DFT results

compound & symmetry & system & method & remark & result & measured \\
\hline
Ba5Ag2Bi & I4/mcm & - & DFT (r2SCAN) & - & energy of formation -0.5 eV/atom & - \\
ReNi2 & Immm & (001) surface, no spin & DFT (r2SCAN) & - & work function 5.1 eV & - \\
Sr6YMn(BO3)6 & P-1 & - & r2SCAN+U & - & shear modulus 46 GPa; Young's modulus 118 GPa & - \\
(010)-oriented La4GeTe3 surface & Cmmm & - & DFT (r2SCAN) & - & surface energy 0.5 J/m2 & - \\
Zr2ScN3 & Immm & - & linear response in r2SCAN & - & electron-phonon coupling λ 0.53 & - \\
Rb2SiS3 & C2/m & - & derived from AMSET without the carriers' screening of phonons (r2SCAN's bands fitted to HSE06's, with spin-orbit coupling), and from the phonons' Boltzmann equation (r2SCAN) & - & peak figure of merit with holes at 600 K for the lattice scaled from 300 K 0.050 & - \\
Ni4Zr3Ge4 & Immm & - & DFT (r2SCAN) & - & volume 15 Å³/atom & - \\
HfZrW4 & F-43m & (311) surface & DFT (r2SCAN) & - & surface energy 3.2 J/m2 & - \\
InTi2N MAX phase & - & - & DFT (r2SCAN) & - & resistivity at 300 K of a square wire 8 nm wide in r2SCAN, with any correction for spin-orbit coupling 54.0 μΩ cm; Drude lifetime of the electrons at 300 K in r2SCAN, with any correction for spin-orbit coupling 12.6 fs; phonon-limited resistivity at 77 K by Ziman's formula in r2SCAN, with any correction for spin-orbit coupling 2.90 μΩ cm; plasma energy in r2SCAN, with any correction for spin-orbit coupling 3.40 eV; rise of the phonon-limited resistivity with temperature at 300 K 0.424 % per K; ratio of the highest to the lowest resistivity by direction in r2SCAN, with any correction for spin-orbit coupling 1.09 & - \\
TaRuO4 & C2/m & - & DFT (r2SCAN) & - & density 8.53 g/cm³; energy above competing phases 107 meV/atom; cohesive energy 6.41 eV/atom; states at Fermi level 0.14 per eV per atom & - \\
Mo2Sr3O9 & C2/c & - & hybrid DFT (HSE06) & - & volume 13 Å³/atom & - \\
(011)-oriented Fe13Re3 surface & Amm2 & - & DFT (r2SCAN) & - & surface energy 2.8 J/m2 & - \\
Hf2NbMn3 & Amm2 & - & DFT (r2SCAN) & - & density 10.08 g/cm³; energy above competing phases 45 meV/atom; cohesive energy 4.91 eV/atom; states at Fermi level 0.87 per eV per atom & - \\
Cu3PSe3S & Cm & - & hybrid DFT (HSE06) & - & volume 20 Å³/atom & - \\
CdRe2Ti3 & P4/mmm & - & rev-vdW-DF2 & - & energy of formation -0.3 eV/atom & - \\
Mo5V6Ti & Cmmm & - & r2SCAN+rVV10 & the magnetic order is undecided & largest atomic moment 0.37 μB; magnetisation 0.10 T; size of the spin polarisation at Fermi level 11 %; lead of parallel spins over the best other order 3 meV per magnetic atom & - \\
CdI2-type silicon disulfide & - & start: r²SCAN & G0W0 from r2SCAN & - & least direct gap by G0W0 from r2SCAN 3.32 eV; excess of the least direct gap over the band gap by G0W0 from r2SCAN 0.64 eV & - \\
Sc5As4Te & P6_3/mmc & - & DFT (PBEsol) & - & energy of formation -1.4 eV/atom & - \\
Al8SbAs7 & F-43m & - & DFT (r2SCAN) & - & lattice thermal conductivity in its best direction at 300 K by the Boltzmann equation in r2SCAN 57.19 W/(m K) & - \\
Sr2CaP2 & Cmc21 & - & hybrid DFT (HSE06) & - & calculated band gap 2.1 eV & - \\
Pd2Rh3 & R-3m & - & r2SCAN+rVV10, from the Fermi surface & - & mean plasma frequency 6.98 eV & - \\
Ca3Al2O6 & R-3 & (10-11) surface & DFT (r2SCAN) & may be polar & surface energy 1.5 J/m2 & - \\
Ra2La2O5 & Cmce & - & hybrid DFT (HSE06) & - & calculated band gap 4.5 eV & - \\
rock-salt scandium monoselenide & - & - & PBEsol with the coupling to phonons & - & Sommerfeld coefficient γ 5.32 mJ/(mol K²) & - \\
Bi8Cu3La4 & P-42m & - & r2SCAN, from the Fermi surface & - & mean plasma frequency 4.40 eV & - \\
Co2Ge3 & C2/c & - & DFT (r2SCAN) & the magnetic order is undecided & net moment 0.0 μB/atom & - \\
CaZn(CO3)2 & R-3 & - & DFT (r2SCAN) & - & net moment 0.0 μB/atom & - \\
Ga2Yb & P6_3/mmc & - & DFT (r2SCAN) & - & volume 20 Å³/atom & volume = 20.60 Å³/atom (293 K, diffraction) \\
Zn3HgTe4 & I-42m & - & a fit to the RPA's screening (on r2SCAN's bands) & - & inverse range of the screening 1.16 Å⁻¹ & - \\
(100)-oriented Sc3AsTe surface & P2_1/m & - & r2SCAN+rVV10 & - & work function 2.8 eV & - \\
La2Cu5Ge3 & P4mm & - & DFT (r2SCAN) & - & bulk modulus 101 GPa & - \\
Co & Im-3m & (211) surface & DFT (r2SCAN) & - & work function 4.4 eV & Co (phase not stated): work function = 5 eV (clean surface in vacuum) \\